| Formula | Space group | Case | measured | Theory | Result |
|---|---|---|---|---|---|
| ordered WReS2Te0.5Se1.5 | Pm | pressurized to 1.5 GPa | - | PBE+D3(BJ) | density of states within about 0.4 eV of the Fermi level 0.387 states/eV per atom |
| GaAlO3 | Cm | (100) biaxial strain, ε = +3% | GaAlO3 (alloy, R-3c): band gap = 6.45 eV (film, XPS energy-loss onset) | PBE0@PBE | theoretical band gap 5.48 eV |
| GaAs | P6_3/mmc | - | - | DFT (LDA) | density of states within about 0.2 eV of the Fermi level 0.459 states/eV per atom |
| ordered Zr0.75Hf0.25O2 | P-4m2 | - | - | HSE06@PBE | theoretical band gap 6.17 eV |